titanium niobium boride TiNb3B4 in #8 | PET-OMat-S (machine-learned potential) | formation energy: -0.8 eV/atom
GaB2P2Sb in #156 | HISS | volume: 16 Å³/atom
ordered Mg0.5Zn0.5Zr3O in #225 | r2SCAN+rVV10 | formation energy: -1.2 eV/atom
scandium ruthenium cobalt carbide ScRuCo2C in #123 | WC | density of states within about 0.4 eV of the Fermi level: 0.559 states/eV per atom | spin polarisation near the Fermi level: -24.02 % | largest spin moment on one atom: 0.527 μB
ordered ZrTiGe0.5Si0.5 in #99 | GGA-PBEsol | formation energy: -0.8 eV/atom
NbV3CN3 in #156 | GGA-PBEsol | shear modulus (Hill average): 215.2 GPa | Young's modulus (Hill average): 530.7 GPa | elastic constant C11: 575.7 GPa | elastic constant C12: 218.7 GPa | elastic constant C13: 138.5 GPa | elastic constant C33: 863.4 GPa
potassium tin selenide K2SnSe3 in #2, biaxially strained by -0.5% in the (001) plane | GGA-PBEsol | volume: 33 Å³/atom
intermetallic Ca2RhPdZn in #8 | AM05 | density of states within about 0.4 eV of the Fermi level: 0.403 states/eV per atom
Sr3Ag2Mg2P4 in P-3m1 | rMS-RPBEl | calculated band gap: 0.4 eV
CoWF6 in R-3 | HSE | largest spin moment on one atom: 2.737 μB
potassium lithium cadmium sulfide KLiCdS2 in #156 | r²SCAN | volume: 23 Å³/atom
ordered In0.6Ga0.4As in #160 | GGA-PBEsol | lowest optical phonon at the zone centre (negative if imaginary): 32.85 cm⁻¹
2-manganese tetraphosphide in #2, biaxially strained by +2% in the (010) plane | MACE-MPA-0+D3(BJ) (machine-learned potential) | lowest optical phonon at the zone centre (negative if imaginary): 98.03 cm⁻¹
BaScSe2 in R-3m | GGA-PBEsol | lowest optical phonon at the zone centre (negative if imaginary): 105.7 cm⁻¹ | resistivity from phonons at 300 K (in the basal plane): 23.56 μΩ cm | resistivity from phonons at 300 K (along c): 26.20 μΩ cm | electron-phonon coupling constant λ: 0.287 | electrons' mean free path at 300 K: 7.700 nm
intermetallic NbRuIr2 in #123 | PET-MAD-S 1.6 (machine-learned potential) (remark: without LO-TO splitting) | highest zone-center phonon frequency: 194 cm-1
lithium copper silicide LiCu2Si in #225, under 20 GPa pressure | DFT-LDA | density of states within about 0.2 eV of the Fermi level: 0.192 states/eV per atom | mean Fermi velocity: 11.48 10⁵ m/s
CaCuTeF in #129, (001) in-plane biaxial strain of +1.5%, no out-of-plane cell relaxation | r²SCAN | energy relative to the unstrained cell: 3.901 meV/atom | mean in-plane stress, positive in tension: 2.128 GPa
intermetallic Nb5Ni in #65, under 5 GPa pressure | DFT-LDA | density of states within about 0.2 eV of the Fermi level: 0.974 states/eV per atom
Sr2CrNbO6 in C2/m, +1% uniaxial strain along [010] | GGA-PBEsol (remark: not the ground state) | calculated band gap: 0.4 eV; vs measured: unstrained Sr2CrNbO6 (Fm-3m): band gap = 2.36 eV (diffuse reflectance)
cadmium beryllium zinc selenide CdBe2Zn2Se5 in #160 | r²SCAN | hole mass (harmonic mean over directions): 0.503 m_e
intermetallic BaRhAl6 in #123 | GGA-PBEsol | lowest optical phonon at the zone centre (negative if imaginary): 96.01 cm⁻¹ | resistivity from phonons at 300 K (in the basal plane): 12.29 μΩ cm | resistivity from phonons at 300 K (along c): 29.39 μΩ cm | electron-phonon coupling constant λ: 0.319 | electrons' mean free path at 300 K: 10.28 nm
titanium aluminum carbide Ti2AlC in #166 | r2SCAN+SOC | density of states within about 0.2 eV of the Fermi level: 0.326 states/eV per atom | mean Fermi velocity: 4.527 10⁵ m/s
disilicon carbide (Si2C) in #119, keeping the Ge2C lattice | HSE03+SOC | calculated band gap: 0.6 eV
InAl5AsSb5 in P3m1, +1.5% biaxial strain in the (11-20) plane | DFT-LDA | calculated smallest direct gap: 0.391 eV